Calculated properties

When LuScGe2 (space group Amm2) is calculated with MACE-MPA-0 (machine-learned potential), the volume is 20.5 Å³ per atom.
When S2 Se2 Sn1 Ti1 (space group P3m1, trigonal) (at p = 6 GPa) is calculated with rVV10, the volume is 20.8 Å³ per atom.
When L10 VIr (space group P4/mmm, tetragonal) is calculated with rMS-RPBEl, the volume is 13.6 Å³ per atom. Experimentally, VIr (P4/mmm) has a volume of 14.00 Å³/atom (diffraction).
When aluminium diboride (space group P6/mmm, hexagonal) (uniaxially strained by -1% along [0001]) is calculated with HSE06 hybrid DFT, the volume is 8.4 Å³ per atom.
When Cu2 Ga1 Rh1 (space group P4/mmm, tetragonal) (uniaxially strained by +2% along [110]) is calculated with r2SCAN+SOC, the volume is 12.8 Å³ per atom.
When TaRhCoZn (space group I-4m2) (at 10 GPa) is calculated with MACE-MPA-0 (machine-learned potential), the volume is 13.4 Å³ per atom.
We ran DFT (PBEsol) on YLuV2Se8 (space group I-4) (+1.5% biaxial strain in the (001) plane) and found that its volume is 24.1 Å³ per atom.
We ran DFT (PBEsol) on As8 Ga9 N1 (space group P31m, trigonal) (+2.4% equibiaxial strain in (10-10)) and found that its volume is 21.9 Å³ per atom.
We ran HSE06 hybrid DFT on Ir1 Na1 S2 (space group P-3m1, trigonal) and found that its volume is 17.9 Å³ per atom.
When Ga2 Pd1 Pt1 Ti2 (space group P-6m2, hexagonal) (at p = 8 GPa) is calculated with HSE06 hybrid DFT, the volume is 14.4 Å³ per atom.
When Lu1 Zr3 (space group P-6m2, hexagonal) is calculated with mBEEF, the volume is 24.3 Å³ per atom.
When Ti3CuN2 (space group P63/mmc) is calculated with r2SCAN meta-GGA, the volume is 11.4 Å³ per atom.
When lutetium nickel borocarbide (space group I4/mmm, tetragonal) is calculated with r2SCAN meta-GGA, the volume is 10.4 Å³ per atom.
When Al2 In3 P5 (space group I-4m2, tetragonal) is calculated with MACE-MPA-0 (machine-learned potential), the volume is 24.1 Å³ per atom.
We ran DFT (PBEsol) on In4 P1 Sb3 (space group Cm, monoclinic) and found that its volume is 32.1 Å³ per atom.
When C3 Nb1 Si2 (space group I-4m2, tetragonal) is calculated with SCAN, the volume is 11.7 Å³ per atom.
When Al3 Cu2 Pt1 Rh2 (space group Cmm2, orthorhombic) is calculated with HSE06 hybrid DFT, the volume is 13.5 Å³ per atom.
When O6 Pb2 Sc1 Ta1 (space group Amm2, orthorhombic) is calculated with AM05, the volume is 13.6 Å³ per atom.
We ran MS-B86bl on La6 Mo1 O12 (space group R-3, rhombohedral) and found that its volume is 16.1 Å³ per atom.
We ran r2SCAN+rVV10 on Ge1 Sc1 Te3 (space group P-31m, trigonal) and found that its volume is 31.3 Å³ per atom.
We ran r2SCAN+rVV10 on CuAuCdSnTe4 (space group I-4) and found that its volume is 31.1 Å³ per atom.
When ZrV (space group P4/nmm) is calculated with r2SCAN meta-GGA, the volume is 18.2 Å³ per atom.
When Gd1 Ir2 Si2 (space group I4/mmm, tetragonal) is calculated with HSEsol, the volume is 16.2 Å³ per atom.
When Cu4 Pt1 Ti1 (space group F-43m, cubic) is calculated with r2SCAN-L, the volume is 12.9 Å³ per atom.
When La6 O1 S1 Te4 (space group C2/m, monoclinic) is calculated with r2SCAN meta-GGA, the volume is 29.5 Å³ per atom.
We ran SCAN+rVV10 on HfS (space group P63/mmc) and found that its volume is 16.6 Å³ per atom.
We ran r2SCAN meta-GGA on CuTlSe2 (space group P-4m2) and found that its volume is 25.7 Å³ per atom. As measured, CuTlSe2 (I-42d) has a volume of 24.81 Å³/atom (diffraction).
We ran PET-MAD-S 1.6 (machine-learned potential) on Au1 Cu1 Ge1 Se4 Zn1 (space group I-4, tetragonal) and found that its volume is 23.1 Å³ per atom.
We ran MACE-MPA-0 (machine-learned potential) on CaAgP (space group P63/mmc) and found that its volume is 21.2 Å³ per atom. Experiment gives CaAgP (P-62m) a volume of 19.93 Å³/atom (diffraction).
When H1 La1 Se2 (space group P21/m, monoclinic) is calculated with DFT (PBEsol), the volume is 24.0 Å³ per atom.
We ran CHGNet 0.3.0 (machine-learned potential) on Al4 As1 S3 (space group I4/mmm, tetragonal) (uniaxially strained by +2.4% along [001]) and found that its volume is 19.0 Å³ per atom.
When Ta2 V1 (space group I4/mmm, tetragonal) is calculated with DFT (PBEsol), the volume is 16.1 Å³ per atom.